DFT results

According to r2SCAN, cubic CmS (space group Fm-3m) has a weighted surface energy of the Wulff shape of 0.74 J m-2, a proportion of the equilibrium particle surface occupied by the dominant facet type of 100 %, a flatness of the equilibrium crystal shape of 1, an elongation of the equilibrium crystal shape of 1 and a ΔE_f (5 nm particle) of -1.992 eV atom⁻¹.
According to PBE, L12 AuCu₃ has a mass per unit volume of 11.92 g/cm^3, an energy relative to competing phases of -15 meV per atom, a cohesion energy of 3.45 eV atom⁻¹ and a DOS at the Fermi level of 0.28 per eV per atom.
According to r2SCAN, clinopyroxene ZnCaGe₂O₆ has a volume of 11.9 Å³/atom. As measured, ZnCaGe2O6 (C2/c) has a volume of 12.01 Å³/atom (298 K, diffraction).
According to r2SCAN, tetragonal HfVCrGa₄ intermetallic (space group P4/nmm) has a mass per unit volume of 8.63 g/cm^3, an energy relative to competing phases of 31 meV per atom, a cohesion energy of 4.03 eV atom⁻¹ and a DOS at the Fermi level of 0.21 per eV per atom.
At the RPBE level, Os₃Re on ruthenium (0001) with an interlayer of rhenium at a temperature of 400 °C and a pressure of 100 Pa shows a lowest second-layer exchange energy of 0.20 eV and a barrier for the reaction of OH with atomic hydrogen of 0.93 eV.
At the PBE level, tetragonal lithium magnesium hafnium silicide LiMgHf₂Si₂ (space group P-4m2) shows a mass per unit volume of 7.10 g/cm^3, an energy relative to competing phases of 89 meV per atom, a cohesion energy of 4.65 eV atom⁻¹ and a DOS at the Fermi level of 0.36 per eV per atom.
According to VASP (PBEsol) with Borisov's relation, Ag–0.8 at.% Sc alloy (25 nm grain size, Σ5(310) GBs) has an activation energy Q_GB for silver self-diffusion at the as-annealed coverage of 0.659 eV, an in-grain solute concentration c_g of 0.301 at% and an energy of segregation of -0.546 eV.
At the r2SCAN level, Na3CuF4 (space group P-3m1) shows a volume of 13.1 Å³/atom.
According to VASP (PBE), a 2H-AlGa₃N₄ voltage-blocking layer 20 µm thick with 2.4e16 cm-3 doping has a breakdown voltage (BV) of 889 V, an E_crit of 2.94 MV/cm, a log10(J_tunnel) at V_BR of -2.06 A/cm² and a hole impact-ionization threshold E_th of 3.58 eV.
At the r2SCANh level, brownmillerite In₂Ba₂O₅ shows a volume of 16.9 Å³/atom. As measured, it has a volume of 16.97 Å³/atom (diffraction).
At the r2SCAN level, trigonal strontium platinum hydride Sr₂PtH₂ (space group P-3m1) shows a mass per unit volume of 5.74 g/cm^3 and a cohesion energy of 3.42 eV atom⁻¹.
At the r2SCAN+U level, orthorhombic potassium manganese oxide KMnO₄ (space group Pnma) shows a volume of 15.6 Å³/atom. As measured, KMnO4 (Pnma) has a volume of 16.20 Å³/atom (diffraction).